{"compound": "Pd1 Te2", "space_group": "P-3m1, No. 164", "system": "(0001)-plane biaxial strain: +1.6%, cell clamped out of plane", "method": "DFT-PBEsol", "average DOS within approximately ±0.2 eV of the Fermi level [states/eV per atom]": 0.468, "mean Fermi speed [10⁵ m/s]": 6.771, "strain energy E_s [meV/atom]": 6.669, "mean in-plane stress σ_∥ (positive = tensile) [GPa]": 2.704}
{"compound": "Ge1 Mg1 Sb2", "space_group": "Pna21, No. 33", "method": "BLYP+D3", "remark": "doubtful: the gap is so narrow that the bands may be crossed or inverted", "computed band gap [eV]": 0.14}
{"compound": "Al2 Br1 Cl2 P1", "space_group": "P2/m, No. 10", "system": "under +4.5% shear between [001] and [010]", "method": "PBE+D3(BJ)", "strain energy E_s [meV/atom]": 1.463}
{"compound": "Cd1 Mg2 O4 Zn1", "space_group": "P4/mmm, No. 123", "method": "DFT-PBE", "volume [Å³ per atom]": 11.1}
{"compound": "wurtzite Si0.5Ge0.5", "space_group": "P63mc, No. 186", "system": "ε_biax = +0.8% in the (10-10) plane", "method": "PET-OMat-S (machine-learned potential)", "lowest optical phonon frequency at Γ (imaginary shown as negative) [cm^-1]": 74.37}
{"compound": "Zn2SSe", "space_group": "P3m1", "method": "HSE06@PBE", "computed band gap [eV]": 2.39}
{"compound": "ordered Hg0.5Zn0.5Br2", "system": "2D form, fixed CdZnBr4 cell", "method": "MS2", "IP [eV]": 6.86}
{"compound": "ordered Hf0.5Zr0.5O2", "space_group": "Pc, No. 7", "method": "SevenNet-l3i5 (machine-learned potential)", "volume [Å³ per atom]": 11.6}
{"compound": "Cs2SnPbCl3Br3", "space_group": "Pm", "system": "at 4.5 GPa", "method": "DFT-PBE", "hole effective mass (harmonic mean over directions) [m0]": 0.216}
{"compound": "C1 Cr1 Mo1 N1", "space_group": "P3m1, No. 156", "system": "ε_biax = +2% in the (0001) plane", "method": "DFT-PBEsol", "strain along the (0001) plane normal [%]": -2.164}
{"compound": "ordered PbS0.5Se0.5", "system": "2D form, uniaxially strained in-plane by +1%, normal to a shortest lattice vector", "method": "PET-OMat-S (machine-learned potential)", "lowest optical phonon frequency at Γ (imaginary shown as negative) [cm^-1]": 35.76}
{"compound": "antifluorite Li2S", "system": "ε_biax = -2% in the (001) plane", "method": "AM05", "remark": "without LO-TO splitting", "highest phonon wavenumber at q = 0 (without LO–TO splitting) [cm^-1]": 400, "experiment": "unstrained Li2S (Fm-3m): highest zone-centre phonon = 373 cm⁻¹ (powder, Raman spectroscopy)"}
{"compound": "ordered W0.5Mo0.5S2", "space_group": "Pm, No. 6", "system": "(001)-plane biaxial strain: +1%, cell clamped out of plane", "method": "GFN1-xTB (tight binding)", "hole effective mass (harmonic mean over directions) [m0]": 0.748, "strain energy E_s [meV/atom]": 2.310, "mean in-plane stress σ_∥ (positive = tensile) [GPa]": 2.105}
{"compound": "ordered Mo0.5W0.5Te2", "space_group": "P-6m2, No. 187", "method": "rev-vdW-DF2", "remark": "doubtful", "hole effective mass (harmonic mean over directions) [m0]": 1.444}
{"compound": "S1 Se3 Ta1 W1", "space_group": "P3m1, No. 156", "method": "SCAN", "computed band gap [eV]": 0.00}
{"compound": "Cl6 Cu2 Re1", "space_group": "R-3, No. 148", "method": "rSCAN", "remark": "not the ground state", "hole effective mass (harmonic mean over directions) [m0]": 2.163, "maximum site-projected spin moment [μB]": 2.326}
{"compound": "Ag2 Ni3 Sn2", "space_group": "C2/m, No. 12", "system": "uniaxial [010] strain of -1.5%", "method": "DFT-PBE", "longest Ag bond length in the first coordination shell [angstrom]": 2.878, "average lateral strain [%]": 0.554}
{"compound": "YCo5", "space_group": "P6/mmm", "method": "DFT-PBEsol", "ρ [g/cc]": 8.099, "average nearest-neighbor distance ⟨d_NN⟩ [angstrom]": 2.460, "lattice constant a [angstrom]": 4.829, "unit-cell edge length c [angstrom]": 3.894, "⟨d_NN⟩ (Y site, 18-fold coordination) [angstrom]": 2.997, "experiment": "density = 7.618 g/cm³ (CaCu5 type, X-ray density), a = 4.945, c = 3.968 Å (CaCu5-type hexagonal, powder, 290 K, neutron diffraction)"}
{"compound": "Cd2Hg3ZnTe6", "space_group": "P3m1", "system": "P3m1 order with 10% unlike pairs", "method": "DFT (LDA)", "remark": "doubtful: it includes the strain energy of another functional's geometry", "enthalpy of formation [eV/atom]": -0.17}
{"compound": "Hg1 S4 Se4 Zn7", "space_group": "Pm, No. 6", "system": "ε_biax = +2% in the (001) plane", "method": "PET-MAD-S 1.6 (machine-learned potential)", "volume [Å³ per atom]": 22.5}
{"compound": "Cr2 O7 Sr1 V1", "space_group": "Pmmn, No. 59", "method": "DFT (r2SCAN)", "maximum site-projected spin moment [μB]": 2.070}
{"compound": "Ag1 Cl1", "space_group": "P63mc, No. 186", "method": "MACE-MPA-0+D3(BJ) (machine-learned potential)", "volume [Å³ per atom]": 26.7, "experiment": "Ag1 Cl1 (Fm-3m): volume = 21.33 Å³/atom (diffraction)"}
{"compound": "Mo1 Se6 W2", "system": "2D form, fixed W2MoS6 cell", "method": "DFT (LDA)", "IP [eV]": 5.30}
{"compound": "cubic GaSb", "method": "DFT-PBE", "ρ [g/cc]": 5.293, "average nearest-neighbor distance ⟨d_NN⟩ [angstrom]": 2.692, "lattice constant a [angstrom]": 6.217, "⟨d_NN⟩ (Sb site, 4-fold coordination) [angstrom]": 2.692, "experiment": "density = 5610 kg/m³ (zincblende, 298 K), a = 6.095 Å (sphalerite, 298 K)"}
{"compound": "C3 Ta1 Ti1 W1", "space_group": "C2/m, No. 12", "method": "DFT-PBE", "average DOS within approximately ±0.4 eV of the Fermi level [states/eV per atom]": 0.353}
{"compound": "As2 Cu1 Ga1 Rb1", "space_group": "P-4m2, No. 115", "system": "pressure: 8 GPa", "method": "DFT (LDA)", "volume [Å³ per atom]": 21.8}
{"compound": "Al1 In1 N4 Sc2", "space_group": "P2/m, No. 10", "system": "+2.25% strain along the [001] axis, no transverse cell relaxation", "method": "DFT-PBE", "m_e* [m0]": 0.53}
{"compound": "ordered MgS0.75Te0.25", "space_group": "Cm, No. 8", "system": "pressure: 4 GPa", "method": "GLLB-SC", "computed direct gap E_g,dir [eV]": 4.173}
{"compound": "Mg1 O8 Ta2 Zr1", "space_group": "Cm, No. 8", "system": "ε_biax = +2% in the (001) plane", "method": "DFT-PBE", "remark": "doubtful", "hole effective mass (harmonic mean over directions) [m0]": 1.349}
{"compound": "Sr2HfSnO6", "space_group": "P4/mmm", "method": "MACE-MPA-0 (machine-learned potential)", "volume [Å³ per atom]": 14.0}
{"compound": "In3 Na1 P4 Sr1", "space_group": "P-43m, No. 215", "method": "DFT-PBE", "Voigt–Reuss–Hill shear modulus [GPa]": 13.32, "E_Hill [GPa]": 36.29, "second-order elastic constant C11 [GPa]": 66.18, "second-order elastic constant C12 [GPa]": 32.85, "second-order elastic constant C44 [GPa]": 11.46}
{"compound": "Sr1 Ta1 Te3", "space_group": "P63/mmc, No. 194", "method": "DFT-PBEsol", "lattice constant a [angstrom]": 7.626, "unit-cell edge length c [angstrom]": 5.973, "ρ [g/cc]": 7.192, "average nearest-neighbor distance ⟨d_NN⟩ [angstrom]": 2.963}